DFT results

With PET-OMat-S (machine-learned potential), we obtain for Sr$_2$CuF$_6$ (Cmce, #64) (-0.5% axial strain in the [100] direction) an atomic volume of 15.5 Å³/atom. As measured, unstrained Sr2CuF6 (Cmce) has a volume of 14.88 Å³/atom (diffraction). Calculations on NbRh2Cu3Al2 (P3m1) with SevenNet-0 (machine-learned potential) yield an atomic volume of 14.7 Å³/atom. With DFT (PBEsol), we obtain for BaHfP2 (P4/nmm) an atomic volume of 27.3 Å³/atom. Calculations on Sr2FeIr4Ge3 (P-4m2) (+0.75% uniaxial strain along [110]) with r2SCAN meta-GGA yield an atomic volume of 18.7 Å³/atom.